First-principles data

With GGA-PBEsol, we obtain for wurtzite magnesium telluride (-1% biaxial strain in the (11-20) plane) a strain energy Es of 1.026 meV/atom and a mean in-plane normal stress in the tension-positive convention of -0.472 GPa. With GGA-PBEsol, we obtain for orthorhombic MgSiN2 [Pna21] a calculated Eg (direct) of 4.484 eV. In the lab, MgSiN2 (Pna21) shows a smallest direct gap of 6.35 eV (film, optical transmittance).